formula & symmetry & case & theory & result & observed \\
\hline
SrHg & Pm-3m, no. 221 & - & r2SCAN & density 7.67 g/cm³; decomposition energy (negative if stable) -54 meV atom⁻¹; crystal binding energy relative to isolated atoms 1.71 eV/atom; electronic density of states at the Fermi level N(E$_F$) 0.62 per eV per atom & - \\
In$_5$AsP$_4$ & R3m, no. 160 & - & r²SCAN+rVV10 & E$_{form}$ -0.35 eV/atom & - \\
Pd2NiIn & Fm-3m & (111) surface, no spin & PBEsol & specific surface energy 1.74 J m-2 & - \\
Ba3Sn4Ge2 & P-3m1 & - & r2SCAN & net spin moment 0.00 μB/atom & - \\
AuSe & C2/m, no. 12 & - & r2SCAN & volume 25.1 Å3/atom & volume 23.02 Å³/atom (diffraction) \\
Cd3In4Se9 & C2 & - & r²SCAN+rVV10 & volume 28.4 Å3/atom & - \\
α-SrHfSe$_3$ & - & - & r²SCAN+rVV10 & K$_0$ 66 GPa & - \\
Mg$_4$VO$_5$ & I4/mmm, no. 139 & - & r2SCAN & volume 9.4 Å3/atom & - \\